Simulation summary

ZrPd$_2$PtSi$_4$ (space group Pm, No. 6) / HSE06 hybrid DFT (remark: doubtful: it includes the strain energy of another functional's geometry) / ΔE$_f$: -0.61 eV per atom
Al$_3$MoC$_4$ (space group R$\bar{3}$m, No. 166) / r2SCAN meta-GGA / ΔE$_f$: 0.22 eV per atom
CdMg$_7$S$_5$Se$_3$ (space group P3m1, No. 156) / SevenNet-0 (machine-learned potential) / ΔE$_f$: -1.25 eV per atom
Nb$_2$Ga (space group I4/mmm, No. 139) / TPSS (remark: doubtful: it includes the strain energy of another functional's geometry) / ΔE$_f$: -0.23 eV per atom
MoRh$_2$ (space group I4/mmm, No. 139) / MACE-MPA-0 (machine-learned potential) / ΔE$_f$: -0.16 eV per atom
Sr$_2$LuSbO$_6$ (space group C2/m, No. 12) / MACE-MPA-0 (machine-learned potential) / ΔE$_f$: -2.89 eV per atom
C$_8$H$_9$ClN$_2$O$_3$ (space group P$\bar{1}$, No. 2) / SCAN+rVV10 (remark: doubtful: it includes the strain energy of another functional's geometry) / ΔE$_f$: -0.41 eV per atom
Ca$_2$MnS$_3$ (space group C2/m, No. 12) / DFT (PBEsol) / ΔE$_f$: -1.61 eV per atom
RhGa$_2$ (space group P4/mmm, No. 123) / DFT (PBEsol) / ΔE$_f$: -0.49 eV per atom
Y$_6$SiGe$_5$ (space group C2, No. 5) / GAM / ΔE$_f$: -0.62 eV per atom
Lu2ScNbO7 (space group Cm) / MACE-MPA-0 (machine-learned potential) / ΔE$_f$: -3.47 eV per atom
C$_{16}$H$_{11}$ClO (space group P1, No. 1) / SevenNet-l3i5+D3(BJ) (machine-learned potential) / ΔE$_f$: -0.10 eV per atom
Rb$_3$SbSeTe$_3$ (space group R3m, No. 160) / PET-OMat-S (machine-learned potential) / ΔE$_f$: -0.72 eV per atom
MgBeZn$_4$Se$_6$ (space group P3m1, No. 156) / r2SCAN meta-GGA / ΔE$_f$: -0.93 eV per atom
ordered AlP$_{0.5}$As$_{0.5}$ (space group Pmn2$_1$, No. 31) / PBEsol+D3(BJ) (remark: doubtful: it includes the strain energy of another functional's geometry) / ΔE$_f$: -0.43 eV per atom
TiPtO4 (space group P2/m) / SCAN+rVV10 / ΔE$_f$: -2.12 eV per atom
Mg10SeSTe8 (space group C222) / GAM (remark: doubtful: it includes the strain energy of another functional's geometry) / ΔE$_f$: -0.51 eV per atom
V$_2$MoGe$_2$ (space group P4/mbm, No. 127) / r2SCAN meta-GGA / ΔE$_f$: -0.17 eV per atom
ScAlSi$_2$ (space group P$\bar{3}$m1, No. 164) / RPA@r²SCAN (remark: doubtful: it includes the strain energy of another functional's geometry) / ΔE$_f$: -0.30 eV per atom
SnC$_2$N$_2$S$_2$ (space group P$\bar{1}$, No. 2) / DFT-LDA (remark: doubtful: it includes the strain energy of another functional's geometry) / ΔE$_f$: 0.11 eV per atom
MnFe$_4$Pt$_3$Ni$_4$ (space group Pmmm, No. 47) / DFT (PBEsol) / ΔE$_f$: -0.13 eV per atom
Fe$_2$Mn (space group Cmcm, No. 63) / DFT (PBEsol) / ΔE$_f$: 0.03 eV per atom
ordered Mg$_{0.5}$Hg$_{0.5}$Se (space group C2/c, No. 15) / SCAN+rVV10 / ΔE$_f$: -0.77 eV per atom
Ag$_5$Sn$_2$ (space group P4/mmm, No. 123) / DFT (PBEsol) / ΔE$_f$: 0.05 eV per atom
Ge7SiC8 (space group R3m) / r²SCAN+rVV10 / ΔE$_f$: 0.79 eV per atom
Y3La3Ta2O14 (space group C2) / MACE-MPA-0 (machine-learned potential) / ΔE$_f$: -3.56 eV per atom
CsLiCdF$_6$ (space group P$\bar{3}$1c, No. 163) / PET-MAD-S 1.6 (machine-learned potential) / ΔE$_f$: -2.12 eV per atom
CaLa$_2$ZrO$_6$ (space group R3, No. 146) / DFT (PBEsol) / ΔE$_f$: -3.46 eV per atom
LuCu$_3$P$_2$ (space group P$\bar{3}$m1, No. 164) / DFT (PBEsol) / ΔE$_f$: -0.57 eV per atom
Ge$_2$Hg$_2$STe$_3$ (space group P4/mmm, No. 123) / DFT-LDA (remark: doubtful: it includes the strain energy of another functional's geometry) / ΔE$_f$: -0.08 eV per atom
AuCu$_3$ (space group Pmm2, No. 25) / r2SCAN meta-GGA / ΔE$_f$: 0.01 eV per atom; vs expt.: AuCu3 (Pm-3m): formation enthalpy = -29 kJ/mol (320 K)
In$_5$MnPt$_6$ (space group Immm, No. 71) / SevenNet-0 (machine-learned potential) (remark: doubtful: it relaxed to a cell whose proportions differ from the given one's by over 8%) / ΔE$_f$: -0.42 eV per atom